Q: What does DFT (PBEsol) give for TiCo [Cmcm]?
A: The bulk modulus is 192 GPa.
In experiments on TiCo (Pm-3m), the bulk modulus is 154 GPa.

Q: What does MACE-MPA-0 (machine-learned potential) give for Pd8AuSn2 [Immm]?
A: The bulk modulus is 132 GPa.

Q: What does DFT (PBEsol) give for Bi1 La1 O3 [#62]?
A: The bulk modulus is 94 GPa.

Task: estimate the PET-OMat-S (machine-learned potential) result for L12 Fe3Ga [#221].
Answer: bulk modulus 127 GPa